DFT results

crystal & symmetry & system & method & remark & result & lab value \\
\hline
Co₃Al₂Si₃O₁₂ garnet & - & - & vdW-DF3-opt2 & - & cell length a 11.469 Å & a = 11.459 Å (diffraction) \\
Pd2ZrGa & Fm-3m & - & r²SCAN+D3 & - & average volume per atom 16.2 Å^3/atom & - \\
Ba₂YInSe₅ & Cmc2₁, orthorhombic & - & rVV10 & - & E_f -1.66 eV per atom & - \\
red bronze KMo₃O₉ & C2/m, monoclinic & - & PBE+D3 & - & E_f -2.00 eV per atom & - \\
BaFe12O19 & P63/mmc & - & BLYP & without LO-TO splitting & highest-frequency Γ mode without LO–TO splitting 565 cm^-1 & BaFe12O19 (M-type hexaferrite (magnetoplumbite), P63/mmc): highest zone-centre phonon = 720 cm⁻¹ (film, Raman scattering) \\
EuB₆ & Pm3̄m, cubic & - & r²SCANh & - & c33 454 GPa; c44 75.4 GPa; c66 75.4 GPa & C44 = 60 GPa (single crystal, 200 K, ultrasonic) \\
CrCl2 & Pnnm & - & HSE06+D3 & D3 may have made this false & calculated lowest direct bandgap 3.52 eV & - \\
Ta & Im3̄m, cubic & - & r²SCAN0 & - & cell length a 3.303 Å & a = 3.296 Å (polycrystal, 298 K) \\
K₂AgIn₃Se₆ & C2/c, monoclinic & - & revTPSS & - & cell length a 11.771 Å; cell parameter along the b axis 11.765 Å; c-axis length 21.549 Å; lattice parameter β 98.13 ° & - \\
Sr(N3)2 & Fddd & - & r²SCAN+rVV10 & - & average volume per atom 14.6 Å^3/atom & - \\
tiemannite (HgSe) & - & - & HSE06+D3 & - & bulk modulus B_0 58 GPa & bulk modulus = 51.6 GPa (zinc blende, high-pressure elastic constant measurement) \\
hexagonal MgB₂ & - & - & r2SCAN & - & E_f -0.18 eV per atom & formation enthalpy = -55.66 kJ/mol (calorimetry) \\
chalcopyrite AgAlTe₂ & - & - & HSEsol & - & cell length a 6.305 Å; c-axis length 11.998 Å & a = 6.29, c = 11.83 Å (experiment) \\
La₁₀OSe₁₄ & I4₁/acd, tetragonal & - & vdW-DF-cx & - & average volume per atom 26.1 Å^3/atom & volume = 26.52 Å³/atom (153 K, diffraction) \\
monoclinic MoO₂ & P2₁/c, monoclinic & - & vdW-DF2 & - & average volume per atom 11.8 Å^3/atom & volume = 10.83 Å³/atom (diffraction) \\
natisite-type Li₂TiGeO₅ & - & using the r²SCAN-relaxed structure & HSE06 & on the structure from r²SCAN, of the electrons alone, at long wavelengths & refr. index 1.82; birefringence 0.0564 & - \\
CaMn2O4 & Pbcm & - & PBE0 & - & average volume per atom 10.9 Å^3/atom & volume = 10.64 Å³/atom (2 K, diffraction) \\
rhombohedral BiI₃ & - & - & r²SCAN0 & - & E_f -0.54 eV per atom & formation enthalpy = -151 kJ/mol (298 K) \\
chalcopyrite AgFeSe₂ & I4̄2d, tetragonal & - & revPBE & - & spin magnetic moment of Fe 3.19 μB & - \\
SrBi₂Nb₂O₉ & Cmc2₁, orthorhombic & - & PBE0 & - & cell length a 25.065 Å; cell parameter along the b axis 5.564 Å; c-axis length 5.603 Å & a = 25, b = 5.506, c = 5.506 Å (diffraction, on the paper's own axes) \\
tetragonal WSi2 & I4/mmm & - & HSE06, corrected for spin-orbit coupling & - & E_f -0.35 eV per atom & formation enthalpy = -91.5 kJ/mol, or -0.316 eV/atom (tetragonal) \\
FeB-type MnB & Pnma, orthorhombic & - & PBE0 & - & cell length a 5.838 Å; cell parameter along the b axis 2.946 Å; c-axis length 4.278 Å & a = 5.539, b = 2.962, c = 4.127 Å (single crystal, 295 K, single-crystal X-ray diffraction, on the paper's own axes) \\
monoclinic CePO₄ & - & - & HSEsol & - & calculated lowest direct bandgap 4.47 eV & - \\
KSb & P2₁/c, monoclinic & - & PBEsol & - & E_f -0.42 eV per atom & formation enthalpy = -0.43 eV/atom (298 K, thermochemical tables) \\
scheelite-type ZrGeO₄ & - & - & B3LYP & - & bulk modulus B_0 215 GPa & bulk modulus = 238 GPa \\
M'-YTaO₄ & - & - & r²SCANh & - & calculated band gap 5.50 eV & band gap = 5.1 eV (powder, absorption edge and luminescence excitation) \\
scheelite SrWO4 & I41/a & - & RPBE & without LO-TO splitting & highest-frequency Γ mode without LO–TO splitting 891 cm^-1 & highest zone-centre phonon = 921 cm⁻¹ (room-temperature Raman scattering) \\
GdAlO3 perovskite & Pnma & - & PBE0 & - & spin magnetic moment of Gd 6.88 μB & ordered moment = 6.1 μB (for Gd, below 0.83 of the Néel temperature, neutron diffraction) \\
Cs₂Hg₃I₈ & Cm, monoclinic & based on the r²SCAN-rVV10 crystal structure & G₀W₀@r²SCAN & - & calculated band gap 3.30 eV & - \\
yellow-phase CsSnI3 & Pnma & - & r²SCAN0 & - & average volume per atom 45.0 Å^3/atom & volume = 43.59 Å³/atom (300 K, diffraction) \\
Ce₆Si₄S₁₇ & P1̄, triclinic & using the r²SCAN-relaxed structure & B3LYP & - & calculated band gap 3.82 eV & band gap = 2.56 eV (triclinic) \\
SiP₂O₇ & Pa3̄, cubic & - & HSEsol & - & E_f -2.50 eV per atom & - \\